With PBEsol, we obtain for Sc₂InN₃ in P-3m1 an effective mass of electrons of 0.52 mₑ.
With PET-MAD-S 1.6 (machine-learned potential), we obtain for Zr₄Al₂CN in P-3m1 a bulk modulus B0 of 124 GPa.
With PET-MAD-S 1.6 (machine-learned potential), we obtain for InGa₂Sb₃ in Imm2 ((001) biaxial strain, ε = -1%) a cell volume per atom of 30.5 A^3/atom.
With HSEsol, we obtain for an atomically thin sheet of GeSe (isotropic in-plane strain of +1.5%) a calculated energy band gap of 1.09 eV.
Measurements on GaN (2H, P63mc) find a band gap of 3.44 eV (direct). With rev-vdW-DF2, we obtain for GaN in P6₃/mmc a calculated direct gap Eg,dir of 1.578 eV.
With PBE, we obtain for ordered ZnS₀.₂₅Se₀.₅Te₀.₂₅ in Pm a lattice parameter a of 6.692 Å, a unit-cell edge length b of 4.082 Å, a cell length c of 7.067 Å, a D_calc of 4.981 g/cm^3, a mean nearest-neighbour (NN) spacing of 2.445 Å and a β (conventional cell) of 90.00 °.
With PBE+D3(BJ), we obtain for Ga₃Al₃As₅Sb in Cm ((001) biaxial strain, ε = +2%) a cell volume per atom of 24.7 A^3/atom.
Calculations on Bi₂ScFeO₆ in R3 ((11-20) biaxial strain, ε = +3%) with PBEsol yield a cell length c of 14.49 Å, a D_calc of 7.622 g/cm^3, a mean nearest-neighbour (NN) spacing of 2.050 Å, a shortest Sc–X distance (X in the first shell) of 2.037 Å, a distance from Sc to its farthest first-shell neighbor of 2.245 Å and an εzz (z normal to the (11-20) plane) of -2.421 %.
With PBE, we obtain for HfNbTi₂Si₄ in Pmmm (at 2.5 GPa) a N(E) within ~0.2 eV of EF of 0.567 states/eV per atom.
Calculations on Ni₅Ge₃ in C2/c with LAK yield a cell volume per atom of 12.7 A^3/atom.
In experiments on SnTe (NaCl type, Fm-3m), the band gap is 0.3 eV. Calculations on SnTe in Cmcm with r²SCAN (remark: doubtful: the gap is so narrow that the bands may be crossed or inverted) yield a calculated direct gap Eg,dir of 0.736 eV.
Calculations on CoCu in R-3m with PBEsol yield a cell volume per atom of 10.9 A^3/atom.
With GW (G0W0 from PBE), we obtain for rocksalt MgS in Fm-3m a calculated direct gap Eg,dir of 5.034 eV.
Calculations on La₃Re₂O₁₀ in C2/m (-2.25% (001) biaxial strain, out-of-plane dimension fixed) with PBE yield a spin polarization near the Fermi level of 6.78 %, a maximum spin magnetic moment on a single atom of 0.194 μ_B, a strain energy per atom of 14.76 meV/atom and a mean in-plane stress σ∥ (positive = tensile) of -7.596 GPa.
Experiment gives unstrained LiF (Fm-3m) a volume of 8.17 Å³/atom (diffraction). With RPBE+D3, we obtain for rocksalt LiF ((001) biaxial strain, ε = +0.5%) a cell volume per atom of 8.5 A^3/atom.
With GFN1-xTB (tight binding), we obtain for Bi₅SbSe₆ in P3m1 (remark: without LO-TO splitting) an ω_max(Γ) of 223 cm-1.
With EAM (force field), we obtain for Co₃Au₃Al₂ in Fmmm a minimum optical phonon frequency ω_min at the Γ point (imaginary modes negative) of 49.72 cm-1.
With PBE+D3, we obtain for Ca₃CdF₈ in Pm-3m a cell volume per atom of 13.8 A^3/atom.
When IrBi2 (P21/c) is measured, a = 6.901, b = 6.788, c = 6.962 Å (powder, cell quoted from ICSD 424397, on the paper's own axes). Calculations on IrBi₂ in P2₁/c with r²SCAN yield a lattice parameter a of 6.945 Å, a unit-cell edge length b of 6.848 Å, a cell length c of 7.033 Å, a D_calc of 13.45 g/cm^3, a mean nearest-neighbour (NN) spacing of 2.729 Å and a β (conventional cell) of 115.7 °.
With PBE, we obtain for PtSiCSn in R3m (remark: doubtful: it includes the strain energy of another functional's geometry) a formation energy per atom of 0.23 eV/atom.
Calculations on hcp Cd with r2SCAN+D3(BJ) yield a N(E) within ~0.2 eV of EF of 0.204 states/eV per atom and an average band velocity magnitude at EF of 15.03 10⁵ m/s.
Calculations on L10 CoNi (at 10 GPa) with MEAM (force field) yield a cell volume per atom of 10.5 A^3/atom.
Calculations on HfZrO4 in Pc (-1.5% biaxial strain in the (001) plane, other dimensions held) with HSE06@PBE yield a calculated energy band gap of 6.06 eV.
With MACE-MPA-0 (machine-learned potential), we obtain for FeMnNiPt in P4/mmm a bulk modulus B0 of 188 GPa.